formula & space group & system & theory & remark & result & observed \\
\hline
BaPtZn2Ga & I4mm & - & PET-OMat-S (machine-learned potential) & - & lowest optical phonon at the zone centre (negative if imaginary) 58.68 cm⁻¹ & - \\
BaSr$_2$Pb$_3$Se$_5$S & No. 1 & - & r2SCAN & - & hole mass (harmonic mean over directions) 0.385 m_e; highest zone-centre vibration of the computed cell 189.5 cm⁻¹; energy of mixing from BaSr2Pb3S6 and BaSr2Pb3Se6 in the C2/m structure 3.590 meV/atom & - \\
NaRhF₆ & No. 148 & - & AM05 & - & magnetic moment 0.25 μB/atom & - \\
ordered In$_{0.75}$Ga$_{0.25}$As & No. 115 & biaxial ε$_∥$ = +0.75%, (110) plane & LC-ωPBE & - & computed band gap 4.94 eV & unstrained In0.75Ga0.25As (alloy, F-43m): band gap 0.57 eV (13 K, photoluminescence) \\
HgZnSe2 & P-4m2 & at 1.5 GPa & N12-SX & - & computed smallest direct gap 0.924 eV & - \\
GaGeSb$_2$ & No. 166 & - & PBEsol & - & volume 23.4 Å³/atom & - \\
W$_4$Ag & No. 87 & - & EAM (force field) & without LO-TO splitting & highest zone-center phonon 214 cm-1 & - \\
BaMgAuAg & No. 160 & - & MACE-MPA-0 (machine-learned potential) & - & bulk modulus 31 GPa & - \\
CaAu2Al & P63/mmc & - & r2SCAN & - & density of states within about 0.2 eV of the Fermi level 0.337 states/eV per atom & - \\
CdO & No. 160 & - & r2SCANh & - & volume 16.2 Å³/atom & CdO (Fm-3m): volume 12.94 Å³/atom (diffraction) \\
Ni5Al & Cmmm & -4.5% uniaxial strain along [001] & r2SCAN & without LO-TO splitting & highest zone-center phonon 356 cm-1 & - \\
Ga$_2$AlP$_2$As & No. 119 & ε$_{biax}$ = -2.25% in the (001) plane, all other strains zero & LDA & - & computed band gap 1.14 eV & - \\
Cu2InAlTe4 & I-42m & - & PET-OMAD-S+D3(BJ) (machine-learned potential) & - & lowest optical phonon at the zone centre (negative if imaginary) 41.86 cm⁻¹; mean lattice thermal conductivity at 300 K 7.633 W/(m K); lattice thermal conductivity across the c axis at 300 K 7.975 W/(m K); lattice thermal conductivity along the c axis at 300 K 6.949 W/(m K); mean lattice thermal conductivity at 300 K with a single isotope of each element 7.758 W/(m K) & - \\
TiIrCuAl$_6$ & No. 99 & - & LDA & - & computed band gap 0.00 eV & - \\
K$_2$AuBr$_2$Cl$_2$ & No. 65 & - & HSE06 & - & transverse speed of sound in a polycrystal 1.295 km/s; elastic Debye temperature 134.1 K & - \\
CsKScBiS$_4$ & No. 10 & - & r2SCAN+D3(BJ) & - & static dielectric constant 19.7 & - \\